DFT (PBE) run on ScGaAlN3 (space group Imm2), neutral Ga-on-Al antisite, 30-atom cell finished: computed widest gap near the Fermi level = 1.700 eV, computed gap between filled and empty levels = 1.700 eV
PET-MAD-S 1.6 (machine-learned potential) run on monoclinic Mo3Nb2 (space group C2/m) (remark: without LO-TO splitting) finished: highest zone-center phonon = 204 cm⁻¹
r2SCAN meta-GGA run on trigonal SnGe5Si2 (space group P3m1), neutral Ge-site vacancy (next to 3 Si and 1 Sn), 32-atom simulation cell finished: mean outward shift of the defect site's first shell of neighbours = -0.557 Å, largest shift of a host atom = 2.389 Å
HSE06@PBE run on trigonal Al2InN3 (space group P3m1), (11-20) surface, film 4.9 angstroms in thickness finished: electron affinity = 4.07 eV
DFT (PBE) run on monoclinic Ni2Fe3 (space group C2/m), (1 0 0) surface, film 5.8 angstroms in thickness finished: surface energy = 2.12 J/m²
r2SCAN meta-GGA run on Sn4TiS10, 2D slab finished: electron affinity = 5.84 eV
SevenNet-l3i5 (machine-learned potential) run on h-scandium(III) nitride, substitutional C impurity at the N site, site fraction 1/16 finished: substitution energy = 3.52 eV
DFT (PBE) run on tetragonal SnO2 (tin(IV) oxide) (space group P4_2/nmc), neutral F interstitial, 24-atom simulation cell finished: computed widest gap near the Fermi level = 0.506 eV, computed gap between filled and empty levels = 0.000 eV; vs experimental value: undoped SnO2 (P42/mnm): band gap 3.59 eV
PBE+D3(BJ) run on hexagonal TaSe2 (tantalum(IV) selenide) (space group P6_3/mmc) finished: formation energy = -0.81 eV per atom
r2SCAN meta-GGA run on Y3InP4 (space group Pm-3m), neutral Y-on-In antisite, 32-atom cell finished: density of states within about 0.4 eV of the Fermi level = 0.101 states/eV per atom
DFT (PBE) run on CrB-type YGe, (1 1 0) surface, film 12.0 angstroms in thickness finished: surface energy = 1.49 J/m²
PET-OMat-S (machine-learned potential) run on monoclinic Al5Cu4Fe (space group C2/m) finished: volume = 13.8 Å³ per atom
HSE06 hybrid DFT run on NiClI (space group R3m), sheet, 1 layer finished: largest spin moment on one atom = 1.555 μB
r2SCAN+rVV10 run on B1 titanium(IV) carbide finished: density of states within about 0.2 eV of the Fermi level = 0.128 states/eV per atom
optB88-vdW run on trigonal PbGe (space group P3m1) finished: density of states within about 0.4 eV of the Fermi level = 0.410 states/eV per atom
LDA (VWN) run on CaF2-type cobalt disilicide, (1 1 1) surface, film 18.6 angstroms in thickness (remark: doubtful: it includes the strain energy of another functional's geometry) finished: surface energy = 1.82 J/m²